First-principles data

Q: What does PBE+D4 give for a 2D sheet of antimony sulfide (uniaxial Δa/a0 = +1.6%, with a the shortest lattice vector)?
A: The computed band gap is 0.7 eV.

Q: What does PBE0 give for ScInO3 (R3c, rhombohedral) ((0001) plane strained biaxially by -3%)?
A: The computed band gap is 5.1 eV.

Task: estimate the AM05 result for PbHf3C3Sn (P3m1, trigonal) (external pressure of 6 GPa).
Answer: computed band gap 0.0 eV

Q: What does B3PW91 give for HfPtSn (F-43m, cubic)?
A: The computed band gap is 1.9 eV.

Q: What does r²SCAN+rVV10 give for Pb2NbZrO6 (P4/mmm)?
A: The computed band gap is 0.0 eV.

Task: estimate the DFT (r2SCAN) result for Zr3NbN4 (Cmmm, orthorhombic) (shear strain of +1.12% between the [001] and [010] directions).
Answer: computed band gap 0.0 eV

Task: estimate the DFT (PBE) result for BaSrHfTiO6 (F-43m) (at 5 GPa).
Answer: computed band gap 2.5 eV

Task: estimate the hybrid DFT (HSE06) result for CaMgCl4 (P-3m1, trigonal).
Answer: computed band gap 6.5 eV

Task: estimate the DFT (r2SCAN) result for Bi2YScO6 (P3m1, trigonal).
Answer: computed band gap 2.5 eV

Task: estimate the HSE06@PBE result for LaLuAl2O6 (Imm2, orthorhombic).
Answer: computed band gap 6.4 eV

Q: What does HSE06@PBE give for Ba2MgB6O12 (R-3, rhombohedral) (external pressure of 3 GPa)?
A: The computed band gap is 7.2 eV.
In the lab, Ba2MgB6O12 (R-3) at ambient pressure shows an optical gap of 6.97 eV (single crystal, UV transmission cut-off).

Q: What does PBE+D2 give for Mo2Se3Te (P3m1) (+2.4% biaxial strain in the (0001) plane, other dimensions held)?
A: The computed band gap is 0.4 eV.
When Mo2Se3Te (alloy, P63/mmc) is measured, the optical gap is 1.42 eV (1 layer, photoluminescence peak).

Q: What does GW (G0W0@PBE) give for zinc-blende CdTe (F-43m)?
A: The computed band gap is 1.5 eV.
As measured, it has a band gap of 1.45 eV (bulk).

Q: What does HSEsol give for In2GaAsSb2 (P3m1, trigonal)?
A: The computed band gap is 0.0 eV.

Task: estimate the DFT (PBEsol) result for WMoCo6 (P4/mmm, tetragonal).
Answer: computed band gap 0.0 eV

Q: What does DFT (PBE) give for HZO (P-4m2, tetragonal) (constrained to the HfTiO4 lattice)?
A: The computed band gap is 4.4 eV.

Q: What does DFT (r2SCAN) give for rocksalt zirconium nitride ((001) plane strained biaxially by +2%)?
A: The computed band gap is 0.0 eV.
Measurements on unstrained ZrN (Fm-3m) find a band gap of 0 eV (a metal, no gap).

Task: estimate the HSE06@PBE result for MgZnAl4O8 (F-43m, cubic).
Answer: computed band gap 6.4 eV

Task: estimate the DFT (PBE) result for MnPdCo2 (P4mm, tetragonal) (+0.75% [001] uniaxial strain).
Answer: computed band gap 0.0 eV

Q: What does DFT (PBEsol) give for In5GaN6 (Cm, monoclinic) (+1.6% [001] uniaxial strain) (remark: doubtful: so small a gap may close between the k-points)?
A: The computed band gap is 0.1 eV.

Q: What does WC give for Ti2N2O (Cmc2_1, orthorhombic) ((100) plane strained biaxially by -1%)?
A: The computed band gap is 2.1 eV.

Q: What does DFT (PBEsol) give for tetragonal TiRh (-3% biaxial strain parallel to (110), zero out-of-plane strain)?
A: The computed band gap is 0.0 eV.
Measurements on unstrained TiRh (phase not stated) find a band gap of 0 eV (a metal, no gap).

Task: estimate the LDA (VWN) result for ErS2 (P4/nmm, tetragonal).
Answer: computed band gap 0.0 eV

Task: estimate the DFT (PBEsol) result for AlBN2 (P3m1, trigonal) ((0001) plane strained biaxially by -2%).
Answer: computed band gap 3.4 eV

Task: estimate the HSE06@PBE result for MgCd3Te4 (Cm, monoclinic) ((010) plane strained biaxially by +2.4%).
Answer: computed band gap 1.6 eV

Task: estimate the rev-vdW-DF2 result for HfTiIr2Si4 (Pm).
Answer: computed band gap 0.0 eV

Task: estimate the DFT (PBE) result for CdSnSTe (P3m1, trigonal).
Answer: computed band gap 0.5 eV

Q: What does DFT (r2SCAN) give for Fe2CoPt (Amm2) (-1.5% uniaxial strain along [001])?
A: The computed band gap is 0.0 eV.

Task: estimate the GW (G0W0@PBEsol) result for Ca3CdO4 (Cmmm, orthorhombic) (-1% [100] uniaxial strain).
Answer: computed band gap 4.2 eV

Task: estimate the HSE06@PBE result for GaAlAs2 (P3m1, trigonal).
Answer: computed band gap 1.5 eV

Q: What does GW (G0W0@PBE) give for ScAlN2 (P-6m2)?
A: The computed band gap is 2.8 eV.

Q: What does HSE06@PBE give for WMoS3Se (P3m1, trigonal)?
A: The computed band gap is 1.2 eV.